Simulation summary

Q: What does HISS give for Ge6SnSSe6 (R3m)?
A: The calculated smallest direct gap is 0.900 eV.

Q: What does DD-r2SCANH give for IrBiS (P213)?
A: The calculated smallest direct gap is 1.616 eV.

Q: What does evGW0@PBEsol give for Sr2Ca2MgCdP4 (Cm) (+2% uniaxial strain along [100], other dimensions held)?
A: The calculated smallest direct gap is 2.004 eV.

Task: estimate the r2SCAN result for AlN (Fm-3m) (-1.5% uniaxial strain along [001]).
Answer: calculated smallest direct gap 6.667 eV
Measurements on AlN (F-43m) find a smallest direct gap of 5.93 eV (film, spectroscopic ellipsometry).

Task: estimate the B1WC result for In7GaSe4S4 (P3m1, No. 156) ((0001)-plane biaxial strain: +3%).
Answer: calculated smallest direct gap 0.824 eV

Task: estimate the r2SCAN result for Ga2TeSe (Ima2).
Answer: calculated smallest direct gap 0.429 eV
Measurements on GaTe0.5Se0.5 (alloy, monoclinic, C2/m) find a band gap of 1.8 eV (nanostructure, photoluminescence).

Task: estimate the HSEsol result for 4H-germanium ([0001] axis strained uniaxially by +3%).
Answer: calculated smallest direct gap 0.327 eV

Task: estimate the HSE06 result for SnPbMg2Se2Te2 (P3m1) (-1% biaxial strain in the (0001) plane).
Answer: calculated smallest direct gap 1.982 eV, median energy of the optical transitions 4.585 eV, energy relative to the unstrained cell 1.256 meV/atom and mean in-plane stress, positive in tension -0.748 GPa

Q: What does evGW0@r2SCAN give for C4H12I4N2 (P-1, No. 2) (under 3 GPa)?
A: The calculated smallest direct gap is 3.810 eV.

Q: What does GFN1-xTB (tight binding) give for B6NP5 (Pmm2, No. 25) ((001)-plane biaxial strain: -1.5%)?
A: The calculated smallest direct gap is 1.747 eV.

Task: estimate the SOGGA11-X result for Ge2ZrTiO6 (Pm).
Answer: calculated smallest direct gap 5.897 eV

Q: What does GLLB-SC give for MgSnH6 (R-3, No. 148)?
A: The calculated smallest direct gap is 2.994 eV.

Q: What does HSE06@PBE give for ordered CdSe0.75Te0.25 (Cm, No. 8)?
A: The calculated smallest direct gap is 1.097 eV.

Task: estimate the HSE06 result for calcium nitride fluoride (Fd-3m, No. 227).
Answer: calculated smallest direct gap 2.963 eV

Task: estimate the HSE06 result for Rb2BaCd2S4 (C2/m, No. 12) (at the lattice parameters of Cs2BaCd2S4).
Answer: calculated smallest direct gap 2.716 eV

Q: What does HSE06+D3 give for C6H3Br3 (C2/c)?
A: The calculated smallest direct gap is 4.505 eV and the hole mass (harmonic mean over directions) is 1.753 m_e.